Calculated properties

We ran HSE06+D3 on TiS3 (P21/m) and found that its magnetic moment is 0.0 μB per atom.

When a neutral strontium vacancy (V_Sr) in orthorhombic Ga4Ag4Sr3 (Immm) is calculated with DFT-r2SCAN, the vacancy-induced Δμ_tot is 0.00 μB.

We ran RPA, on RPBE's structures on the (111) Cu3Au-type Pt3Ti surface and found that its hydrogen adsorption energy in the random phase approximation is -0.48 eV, its RPA adsorption energy of CO is -1.15 eV and its E_ads(H) − E_ads(CO) (RPA) is 0.67 eV.

We ran r²SCAN with the RPA's correction on a neutral Si vacancy in GeSi7 (P-43m) and found that its formation energy of a neutral Si vacancy including the random phase approximation correction is 4.04 eV.

When triclinic SrZrP2O8 (P-1) is calculated with r²SCAN+rVV10, the magnetic moment is 0.0 μB per atom.

When G-phase Ni16Ta6Ge7 is calculated with DFT-r2SCAN, the mean atomic volume is 13 Å³ per atom.

When the (021) monoclinic tetraphosphorus octaoxide surface (C2/c) is calculated with r²SCAN+rVV10, the surface formation energy is 0.2 J m-2.

We ran r²SCAN+rVV10 on trigonal Bi2Pb5Se8 (P-3m1) and found that its bulk modulus B is 44 GPa.

When La4Al3O10 (I4/mmm) is calculated with DFT-r2SCAN, the mass per unit volume is 6.68 g/cc, the signed distance to the hull of all other phases (positive above) is 45 meV per atom, the E_coh is 6.75 eV per atom and the total density of states (TDOS) at EF is 0.14 per eV per atom.

We ran DFT-r2SCAN on orthorhombic Sc3AsS (Pnma) and found that its bulk modulus B is 88 GPa.

We ran DFT-HSE06 on tetragonal ordered Mg0.4Cd0.2Zn0.4S (I-4m2) and found that its mean atomic volume is 22 Å³ per atom.

When hexagonal ordered Sc1.5In0.5N (P6_3/mmc) is calculated with DFT-r2SCAN, the mean atomic volume is 15 Å³ per atom.

We ran DFT-r2SCAN on PdPtSi2 (P21/m) and found that its magnetic moment is 0.0 μB per atom.

When trigonal NbHfTe4 (P-3m1) is calculated with r²SCAN+rVV10, the bulk modulus B is 30 GPa.

As measured, MgAgSb (I-4c2) has a band gap of 0.16 eV (estimate from experiment). When alpha-magnesium silver antimonide is calculated with DFT-r2SCAN, the calculated electronic band gap is 0.2 eV.

When Zr2Ni3Si (P63/mmc) is calculated with DFT-r2SCAN, the formation enthalpy is -0.6 eV per atom.

When a neutral lanthanum vacancy (V_La) in monoclinic Ir4La8Ca (C2/m) (La-rich) is calculated with DFT-r2SCAN, the defect formation energy is 2.8 eV.

When the (100) monoclinic ordered MgSnAs0.5P1.5 surface (C2) is calculated with r²SCAN+rVV10, the surface formation energy is 1.0 J m-2.

When the (0001) trigonal HgAs2 surface (P-3m1) is calculated with r²SCAN+D4, the surface formation energy is 0.2 J m-2.

We ran DFT-r2SCAN on cubic Rh6La2B (Fm-3m) and found that its bulk modulus B is 163 GPa.

We ran DFT-r2SCAN on monoclinic Rh8PdSr7Te8O48 (C2) and found that its G-modulus is 47 GPa and its elastic modulus (E) is 123 GPa.

When Li2FePd3 (P4/mmm) is calculated with DFT-r2SCAN, the magnetic moment is 0.6 μB per atom.

We ran the study of doping limits (r²SCAN, against HSE06's band edges) on orthorhombic Cs2SiP2 (Ibam) and found that its n-type pinning energy below the CBM is 0.03 eV.

We ran r²SCAN+rVV10 on triclinic In8AuAs7S32 (P1) (remark: the magnetic order is undecided) and found that its magnetic moment is 0.0 μB per atom.

We ran DFT-HSE06 on beta-YPS and found that its magnetic moment is 0.0 μB per atom.

We ran r²SCAN+rVV10 on C15 lanthanum dialuminide and found that its magnetic moment is 0.0 μB per atom.

When monoclinic titanium(III) oxyfluoride (P2_1/c) is calculated with DFT-PBEsol, the mean atomic volume is 11 Å³ per atom.

When the (110) tetragonal NiRe2Ti3 surface (P4/mmm) (no spin) is calculated with DFT-r2SCAN, the surface formation energy is 2.7 J m-2.

When the (013) orthorhombic Rh14Ca5B10 surface (Fmmm) is calculated with DFT-r2SCAN, the work function is 3.6 eV.

We ran DFT-r2SCAN on KYMg17 (R3m) and found that its formation enthalpy is 0.0 eV per atom.

We ran DFT-r2SCAN on the (110) surface of Hf2Co2Zn (P4/mbm) and found that its surface formation energy is 2.0 J m-2.

When tetragonal Pd2Nb5 (I4/mmm) is calculated with r²SCAN+rVV10, with faces that a learned potential relaxed and DFT didn't, the E_f (5 nm NP, from slabs relaxed by MLIP, not DFT) is 0.139 eV per atom.